Calculated properties

formula & symmetry & case & theory & remark & result & measured \\
\hline
Sr2PtAl intermetallic & R3m & - & PBEsol & - & ΔH_f -0.61 eV per atom & - \\
chromium cobalt telluride CrCo2Te4 & C2/m & - & HSE06 & - & maximum spin magnetic moment on a single atom 3.352 μ_B & - \\
C6Cl2N4S2 & P21/c & at 2 GPa & DD-RSH-CAM & - & theoretical smallest direct gap 2.716 eV & - \\
N2 Se1 U2 & P-3m1 & - & PBEsol & without LO-TO splitting & maximum zone-center phonon frequency (no LO-TO splitting) 424 cm⁻¹ & - \\
magnesium lead tin telluride MgPbSnTe3 & P3m1 & - & rSCAN & - & theoretical E_gap 0.25 eV & - \\
AgCu4CoSn2 intermetallic & Pmm2 & ε_biax = +2% in the (010) plane, all other strains zero & r²SCAN & - & avg. NN distance r_NN 2.631 Å; distance from tin to the closest atom in its first coordination shell 2.684 Å; longest Sn–X distance (X = first-shell neighbor) 3.179 Å & - \\
gold niobium telluride Au3NbTe4 & P-42m & - & rSCAN & - & theoretical E_gap 0.00 eV & - \\
D022 TiAl3 & - & - & CHGNet 0.3.0 (machine-learned potential) & - & bulk modulus K 85 GPa & bulk modulus 97 GPa (ultrasonic pulse echo) \\